Computed values

- bixbyite Sc2O3, Ta_Sc (site 1 of 2), on 1 of 16 sublattice sites: GGA-PBEsol lattice constant a 9.795 Å, average of the 6 shortest interatomic distances from the doping site 2.084 Å, volume change per atom 0.201 %
- Al2 O3 (space group Pm, No. 6), Cd_Al (site 6 of 6), on 1 of 12 sublattice sites: r²SCAN lattice constant a 7.424 Å, unit-cell parameter b 3.126 Å, c-axis length 7.521 Å, average of the 6 shortest interatomic distances from the doping site 2.179 Å, volume change per atom 4.960 %
- Al2 In1 N4 Y1 (space group P3m1, No. 156), O_N (next to 3 In and 1 Y), with 25% oxygen and +3% equibiaxial strain parallel to (0001) in the ordered crystal's frame: GGA-PBEsol lattice constant a 3.472 Å, c-axis length 10.81 Å, average of the 4 shortest interatomic distances from the doping site 2.246 Å, volume change per atom 1.921 %
- Tl2CrFeF6 (space group I4/mmm): GGA-PBEsol lattice constant a 5.790 Å, c-axis length 8.879 Å
- C40 TaSi2 (space group P6422), Sb substituting for Ta, 16.7% Sb: r²SCAN lattice constant a 4.834 Å, c-axis length 6.782 Å, average of the 10 shortest interatomic distances from the doping site 2.842 Å, volume change per atom 5.456 %
- NiAs-type IrSn, Zr_Sn, 12.5% Zr doping: r²SCAN lattice constant a 4.004 Å, c-axis length 5.627 Å, average of the 6 shortest interatomic distances from the doping site 2.759 Å, volume change per atom 0.626 %
- As2 Ga4 N1 Sb1 (space group I-4, No. 82), Se_Sb, on 1 of 4 sublattice sites: r²SCAN lattice constant a 5.512 Å, c-axis length 10.79 Å, average of the 4 shortest interatomic distances from the doping site 2.553 Å, volume change per atom -0.778 %
- MgTi2C (space group R3m), P substituting for C, 1 in 7: r²SCAN lattice constant a 3.146 Å, c-axis length 22.36 Å, average of the 6 shortest interatomic distances from the doping site 2.323 Å, volume change per atom 3.269 %
- Au1 In1 Sc1 Zn1 (space group F-43m, No. 216): r²SCAN lattice constant a 6.666 Å, mass density 9.464 g/cm3, average nearest-neighbor distance ⟨dNN⟩ 2.887 Å, minimum interatomic distance 2.887 Å
- Pd4 Sb4 Sr3 (space group Immm, No. 71): r²SCAN lattice constant a 4.589 Å, unit-cell parameter b 4.640 Å, c-axis length 26.41 Å
- ikunolite (Bi4S3) (space group R-3m): r2SCAN+D3(BJ) lattice constant a 4.157 Å, c-axis length 40.01 Å; vs measured: a = 4.15, c = 39.19 Å (diffraction)
- Ag1 Bi1 P2 Se6 (space group R-3, No. 148): r2SCAN+D3(BJ) lattice constant a 6.660 Å, c-axis length 39.90 Å, mass density 5.542 g/cm3, average nearest-neighbor distance ⟨dNN⟩ 2.323 Å, mean layer spacing 6.650 Å; vs measured: a = 6.644, c = 39.636 Å (powder X-ray diffraction)
- Ca5 Zn3 (space group Fmmm, No. 69), Ga_Zn (site 2 of 3), on 1 of 12 sublattice sites: r²SCAN lattice constant a 10.92 Å, unit-cell parameter b 10.94 Å, c-axis length 15.78 Å, ⟨dNN⟩ at the dopant site 2.508 Å, volume change per atom -0.025 %
- Ag4 Al1 Cu3 (space group P3m1, No. 156), Zn_Al, on 1 of 4 sublattice sites: r²SCAN lattice constant a 2.807 Å, c-axis length 17.58 Å, average of the 12 shortest interatomic distances from the doping site 2.799 Å, volume change per atom -0.301 %
- ordered Sc2In0.5Al0.5 (space group P-6m2, No. 187): r²SCAN lattice constant a 4.963 Å, c-axis length 6.234 Å, mass density 4.016 g/cm3, average nearest-neighbor distance ⟨dNN⟩ 2.923 Å, minimum interatomic distance 2.866 Å
- Fr2Pd3Te4 (space group Fmmm), substitutional Sr impurity at the Fr site, 1/8 substitution: r²SCAN lattice constant a 6.894 Å, unit-cell parameter b 11.86 Å, c-axis length 15.49 Å, average of the 17 shortest interatomic distances from the doping site 4.013 Å, volume change per atom -0.894 %